DFT results

Formula & Symmetry & System & experiment & Theory & Remark & Result \\
\hline
β-lutetium pyrosilicate & - & Ru substitutional on Si, 1 out of 6 & undoped Lu2Si2O7 (C2/m): optical gap 7.15 eV (10 K, exciton peak in synchrotron VUV luminescence excitation) & r2SCAN0 & - & calculated widest band gap in the vicinity of the Fermi level 4.263 eV; calculated ε(lowest unoccupied) − ε(highest occupied) 4.263 eV \\
Mg2Zn3S4Se & I-4m2 & P substituting for S (next to 4 Zn), 1 in 12 & - & DD-PBE0 & - & calculated widest band gap in the vicinity of the Fermi level 2.255 eV; calculated ε(lowest unoccupied) − ε(highest occupied) 1.100 eV; net spin magnetic moment per cell 1 μB; maximum atom-resolved spin moment 0.362 μB \\
ordered Ga$_{0.2}$Al$_{0.8}$P$_{0.4}$As$_{0.6}$ & #119 & neutral As monovacancy (site 2 of 2), 50-atom simulation cell & - & M06-SX & - & calculated widest band gap in the vicinity of the Fermi level 0.856 eV; calculated ε(lowest unoccupied) − ε(highest occupied) 0.507 eV; net spin magnetic moment per cell 1 μB; maximum atom-resolved spin moment 0.054 μB \\
beryllium diphosphide & #15 & vanadium substitutional on P (site 1 of 5), 1 out of 16 & - & evGW0@r2SCAN & - & calculated widest band gap in the vicinity of the Fermi level 0.277 eV; calculated ε(lowest unoccupied) − ε(highest occupied) 0.277 eV \\
HgZn$_5$Se$_2$Te$_4$ & #143 & neutral Zn monovacancy (next to 1 Se and 3 Te), 36-atom simulation cell & - & DFT-HSE06 & - & calculated widest band gap in the vicinity of the Fermi level 1.328 eV; calculated ε(lowest unoccupied) − ε(highest occupied) 0.000 eV \\
ordered In$_{0.5}$Al$_{0.5}$P$_{0.25}$As$_{0.75}$ & #38 & Ge substitutional on As (site 1 of 2), 1 out of 12 & - & DFT-HSE06 & - & calculated widest band gap in the vicinity of the Fermi level 1.238 eV; calculated ε(lowest unoccupied) − ε(highest occupied) 0.000 eV \\
HfTi$_2$O$_6$ (hafnium titanium oxide) & #1 & neutral O monovacancy (site 3 of 6), 36-atom simulation cell & - & DFT-r2SCAN & - & calculated widest band gap in the vicinity of the Fermi level 2.736 eV; calculated ε(lowest unoccupied) − ε(highest occupied) 0.324 eV \\
tungsten diselenide & #187 & Mo substitutional on W (site 1 of 3), 1 out of 12 & WSe2 (P-6m2): optical gap 1.67 eV (film, 1 layer, photoluminescence) & DD-PBE0 & - & calculated widest band gap in the vicinity of the Fermi level 1.465 eV; calculated ε(lowest unoccupied) − ε(highest occupied) 1.465 eV \\
alpha-silicon nitride & - & Li substitutional on Si (site 1 of 2), 1 out of 24 & undoped Si3N4 (P31c): optical gap 5.6 eV (powder, diffuse reflectance edge) & HISS & - & calculated widest band gap in the vicinity of the Fermi level 3.892 eV; calculated ε(lowest unoccupied) − ε(highest occupied) 2.111 eV; net spin magnetic moment per cell 3 μB; maximum atom-resolved spin moment 0.617 μB \\
Zr$_2$TiSiO$_8$ & #35 & neutral Ti monovacancy, 48-atom simulation cell & - & DFT-HSE06 & - & calculated widest band gap in the vicinity of the Fermi level 1.698 eV; calculated ε(lowest unoccupied) − ε(highest occupied) 1.698 eV; net spin magnetic moment per cell 4 μB; maximum atom-resolved spin moment 0.749 μB \\
RbGaSbH & #156 & - & - & DFT-HSE06 & - & calculated widest band gap in the vicinity of the Fermi level 1.366 eV; calculated ε(lowest unoccupied) − ε(highest occupied) 1.366 eV \\
ordered Sn$_{0.0625}$Ge$_{0.125}$Si$_{0.8125}$ & #111 & - & - & B1WC & - & calculated widest band gap in the vicinity of the Fermi level 0.984 eV; calculated ε(lowest unoccupied) − ε(highest occupied) 0.984 eV \\
RbBeCl$_3$ (rubidium beryllium chloride) & #12 & F substitutional on Cl (4-fold site), 1 out of 18 & - & DFT-r2SCAN & - & calculated widest band gap in the vicinity of the Fermi level 6.388 eV; calculated ε(lowest unoccupied) − ε(highest occupied) 6.388 eV \\
Th3P4-type zirconium(IV) nitride & - & Cu substitutional on Zr, 8.33% Cu doping & undoped Zr3N4 (cubic Th3P4 type, I-43d): band gap 1.6 eV (direct; spectroscopy combined with theory, soft X-ray spectroscopy) & DFT-HSE06 & - & calculated widest band gap in the vicinity of the Fermi level 0.579 eV; calculated ε(lowest unoccupied) − ε(highest occupied) 0.000 eV \\
ordered PtSe$_{1.5}$Te$_{0.5}$ & - & neutral Te-on-Se antisite (site 3 of 3) in a sheet, 24-atom simulation cell & - & HSEsol & - & calculated widest band gap in the vicinity of the Fermi level 0.768 eV; calculated ε(lowest unoccupied) − ε(highest occupied) 0.768 eV \\
α-gallium nitride & - & - & band gap 3.45 eV (298 K, direct) & HISS & - & calculated widest band gap in the vicinity of the Fermi level 4.229 eV; calculated ε(lowest unoccupied) − ε(highest occupied) 4.229 eV \\
chalcopyrite zinc silicon arsenide & - & Ti substitutional on Si, 25% Ti doping & undoped ZnSiAs2 (chalcopyrite, I-42d): band gap 1.74 eV (298 K, pseudodirect) & DFT (LDA) & - & calculated widest band gap in the vicinity of the Fermi level 0.679 eV; calculated ε(lowest unoccupied) − ε(highest occupied) 0.679 eV \\
Sr2SnO4 & P42/ncm & Re substituting for Sr, 1 in 8 & undoped Sr2SnO4 (Cmce): optical gap 4.6 eV (roughly, at an unstated temperature, by optical absorption) & MGGAC & doubtful & calculated widest band gap in the vicinity of the Fermi level 1.403 eV \\
BiSbSeTe2 & - & sheet & - & DFT (LDA) & - & calculated widest band gap in the vicinity of the Fermi level 0.610 eV; calculated ε(lowest unoccupied) − ε(highest occupied) 0.610 eV \\
YVO4 & I41/amd & Pb substituting for V, 1 in 6 & undoped YVO4 (I41/amd): band gap 3.7 eV (host lattice of activated phosphor) & DD-r2SCANH & doubtful & calculated widest band gap in the vicinity of the Fermi level 3.872 eV; net spin magnetic moment per cell 1 μB; maximum atom-resolved spin moment 0.248 μB \\
WMo$_2$Se$_2$Te$_4$ & #187 & vanadium substitutional on W, 1 out of 4 & - & DFT-HSE06 & - & calculated widest band gap in the vicinity of the Fermi level 0.608 eV; calculated ε(lowest unoccupied) − ε(highest occupied) 0.000 eV \\
YInAl6N8 & Pm & - & - & B3LYP & - & calculated widest band gap in the vicinity of the Fermi level 3.637 eV; calculated ε(lowest unoccupied) − ε(highest occupied) 3.637 eV \\
Ag2FeSnS4 & Fmm2 & - & - & DFT-HSE06 & - & calculated widest band gap in the vicinity of the Fermi level 1.396 eV; calculated ε(lowest unoccupied) − ε(highest occupied) 1.396 eV; maximum atom-resolved spin moment 3.396 μB \\
SrHOBr & #186 & N substitutional on O, 1 out of 8 & - & DFT-r2SCAN & - & calculated widest band gap in the vicinity of the Fermi level 3.610 eV; calculated ε(lowest unoccupied) − ε(highest occupied) 0.000 eV \\
2H-silicon carbide & - & Sn substitutional on Si, 1 out of 24 & undoped SiC (2H, P63mc): band gap 3.2 eV & DFT-HSE06 & - & calculated widest band gap in the vicinity of the Fermi level 3.194 eV; calculated ε(lowest unoccupied) − ε(highest occupied) 3.194 eV \\
ordered Mg$_{0.125}$Cd$_{0.75}$Zn$_{0.125}$Se & #119 & - & - & DFT-PBEsol & - & calculated widest band gap in the vicinity of the Fermi level 0.747 eV; calculated ε(lowest unoccupied) − ε(highest occupied) 0.747 eV \\
ordered Cd$_{0.25}$Hg$_{0.5}$Zn$_{0.25}$S & #121 & - & - & DFT-HSE06 & - & calculated widest band gap in the vicinity of the Fermi level 1.373 eV; calculated ε(lowest unoccupied) − ε(highest occupied) 1.373 eV \\
TaNbO$_5$ (tantalum niobium oxide) & #11 & - & - & DFT-HSE06 & - & calculated widest band gap in the vicinity of the Fermi level 3.569 eV; calculated ε(lowest unoccupied) − ε(highest occupied) 3.569 eV \\
TlCuS (thallium copper sulfide) & #129 & N substitutional on S, 1 out of 8 & - & DFT-HSE06 & - & calculated widest band gap in the vicinity of the Fermi level 0.534 eV; calculated ε(lowest unoccupied) − ε(highest occupied) 0.000 eV \\
Li$_5$PS & #123 & C substitutional on P, 1 out of 8 & - & r2SCAN+D3(BJ)-ATM & - & calculated widest band gap in the vicinity of the Fermi level 1.440 eV; calculated ε(lowest unoccupied) − ε(highest occupied) 0.000 eV \\
Rb$_4$RhO$_5$ (rubidium rhodium oxide) & #79 & F substitutional on O (site 1 of 2), 1 out of 15 & - & N12 & - & calculated widest band gap in the vicinity of the Fermi level 0.383 eV; calculated ε(lowest unoccupied) − ε(highest occupied) 0.000 eV \\
corundum-type indium(III) oxide & #167 & P substitutional on In, 1 out of 16 & undoped In2O3 (corundum (α), R-3c): optical gap 3.7 eV & DFT-HSE06 & - & calculated widest band gap in the vicinity of the Fermi level 1.629 eV; calculated ε(lowest unoccupied) − ε(highest occupied) 1.196 eV \\